DFT results

1. monoclinic Sc5O6 (C2/m, No. 12): DFT (r2SCAN) cell volume per atom 11.6 Å3/atom
2. cubic Sr4CuTi3O12 (Im-3m, No. 229): DFT (r2SCAN) cell volume per atom 11.8 Å3/atom
3. orthorhombic Mo4P3 (Pnma, No. 62): DFT (r2SCAN) cell volume per atom 14.4 Å3/atom [experimental value: volume = 14.33 Å³/atom (diffraction)]
4. Al2S2BrCl (Cm): r2SCAN+rVV10 cell volume per atom 24.9 Å3/atom
5. tetragonal FeCoSn4 (I422, No. 97): DFT (r2SCAN) cell volume per atom 19.0 Å3/atom
6. tetragonal Li3SbS4 (I-42m, No. 121): DFT (r2SCAN) cell volume per atom 21.8 Å3/atom
7. Mo2AlC MAX phase (P63/mmc): DFT (r2SCAN) cell volume per atom 13.2 Å3/atom
8. tetragonal RhInSn (I4/mmm, No. 139): DFT (r2SCAN) cell volume per atom 21.1 Å3/atom
9. trigonal LaPdPt2Ga2 (P-3m1, No. 164): DFT (r2SCAN) cell volume per atom 18.8 Å3/atom
10. C22H15ClN2 (P-1): r2SCAN+rVV10 cell volume per atom 10.0 Å3/atom
11. Mg3ZrCu8 (P3m1): DFT (r2SCAN) cell volume per atom 14.2 Å3/atom
12. orthorhombic ordered BaTe0.75S0.25 (Pmmm, No. 47): r2SCAN+rVV10 cell volume per atom 40.6 Å3/atom
13. tetragonal Zr5NiRu4 (P4/mmm, No. 123): DFT (r2SCAN) cell volume per atom 17.1 Å3/atom
14. Mn3OF6 (P1): r2SCAN+U cell volume per atom 12.2 Å3/atom
15. cubic HfFeIrAl (F-43m, No. 216): DFT (r2SCAN) cell volume per atom 14.5 Å3/atom
16. monoclinic PbCo3(P2O7)2 (P21/c, No. 14): r2SCAN+U cell volume per atom 11.7 Å3/atom
17. monoclinic C4H8N4 (P21/c, No. 14): r2SCAN+rVV10 cell volume per atom 8.3 Å3/atom [experimental value: volume = 9.03 Å³/atom (293 K, diffraction)]
18. Co3Al (Cmcm): DFT (r2SCAN) cell volume per atom 11.4 Å3/atom
19. orthorhombic BaCaMgSe3 (Cmcm, No. 63): r2SCAN+rVV10 cell volume per atom 28.1 Å3/atom
20. TiMoPd6 (Pmm2): DFT (r2SCAN) cell volume per atom 14.8 Å3/atom
21. triclinic C11H7NO2 (P-1, No. 2): r2SCAN+rVV10 cell volume per atom 9.7 Å3/atom [experimental value: volume = 10.18 Å³/atom (123 K, diffraction)]
22. trigonal Rb3Na2InF9 (P-3m1, No. 164): DFT (r2SCAN) cell volume per atom 16.4 Å3/atom
23. CsPuVCl6 (P312): r2SCAN+U+rVV10 cell volume per atom 33.8 Å3/atom
24. hexagonal MgRh6Ge4 (P-6m2, No. 187): DFT (r2SCAN) cell volume per atom 15.1 Å3/atom
25. monoclinic Tl2BeBr4 (P21/m, No. 11): r2SCAN+rVV10 cell volume per atom 30.1 Å3/atom
26. SrUNbO6 (P-31c): r2SCAN+U cell volume per atom 15.6 Å3/atom
27. tetragonal CoPt15Zn4 (P4/mmm, No. 123): DFT (r2SCAN) cell volume per atom 14.7 Å3/atom
28. Ru2Zn2P (P4/mbm): DFT (r2SCAN) cell volume per atom 14.4 Å3/atom
29. tetragonal HfRh5Zn4 (P4/mmm, No. 123): DFT (r2SCAN) cell volume per atom 14.1 Å3/atom
30. tetragonal ZnNi2O4 (I41/amd, No. 141): r2SCAN+U cell volume per atom 9.9 Å3/atom
31. monoclinic BaZnMnF7 (P21/c, No. 14): r2SCAN+U cell volume per atom 13.3 Å3/atom
32. HfRh4Zn2Sn (P4/mmm): DFT (r2SCAN) cell volume per atom 15.0 Å3/atom